First-principles data

When AgAl3Ba2 (No. 166) is calculated with DFT (r2SCAN), the atomic volume is 25.8 Å³/atom.

When HfNb4Ta3 (No. 123) is calculated with hybrid DFT (HSE06), the D(E) averaged from about 0.2 eV below to about 0.2 eV above E_F is 1.241 states/eV per atom.

We ran DFT-PBEsol on Hg3S2Se (No. 160) and found that its VRH shear modulus G is 14.97 GPa, its polycrystalline Young's modulus (Hill) is 41.27 GPa, its C11 is 77.99 GPa, its C12 is 49.54 GPa, its C13 is 41.08 GPa and its C33 is 89.40 GPa.

We ran DFT-PBEsol on Rb2NaInI2Cl2 (P2/m) and found that its shear sound speed (polycrystalline) is 1.356 km/s and its Debye temperature Θ_D from the average sound velocity is 135.2 K.

We ran DFT-PBEsol on Se2Sr3Te (No. 164) (remark: without LO-TO splitting) and found that its ω_max(Γ) is 175 cm^-1.

When Ni2RuY3 (No. 123) is calculated with DFT-PBEsol, the atomic volume is 18.7 Å³/atom.

When Ge2SiN4 (Imma) (-2.25% biaxial strain in the (001) plane) is calculated with DFT (r2SCAN), the distance from Si to its farthest first-shell neighbor is 1.908 Å and the perpendicular strain ε_⊥ along the (001) normal is 1.840 %.

When CuLa2LiO2S2 (No. 115) ((100) biaxial strain, ε = +0.8%) is calculated with DFT (r2SCAN), the total (electronic + ionic) dielectric constant is 19.5.

When ordered In0.5Al0.5O (No. 194) is calculated with DFT-PBEsol, the bulk modulus is 159 GPa.

We ran HSE06+BSE on La2O3 (Pnma) and found that its refractive index at λ = 589 nm from the Bethe–Salpeter equation is 2.156. Experimentally, La2O3 (P-3m1) has a refractive index of 2.03 (at 589 nm, only one index listed).

When MgSe2Sn3Te2 (No. 160) is calculated with DFT (r2SCAN), the theoretical lowest direct bandgap is 0.501 eV.

We ran DFT (LDA) on LaOPZn (No. 166) and found that its formation energy per atom is -2.06 eV/atom.

We ran WC on MgScCu4 (F-43m) (+2% uniaxial strain along [111]) and found that its D(E) averaged from about 0.2 eV below to about 0.2 eV above E_F is 0.534 states/eV per atom.

When Li2O4SiSr (No. 121) is calculated with hybrid DFT (HSE06), the atomic volume is 11.2 Å³/atom.

When Br3CsK2 (No. 164) is calculated with N12 (remark: without LO-TO splitting), the ω_max(Γ) is 133 cm^-1.

When orthorhombic GeNi (No. 62) (uniaxially strained by +1% along [001]) is calculated with r2SCAN+rVV10, the atomic volume is 13.2 Å³/atom. In the lab, unstrained GeNi (Pnma) shows a volume of 13.40 Å³/atom (diffraction).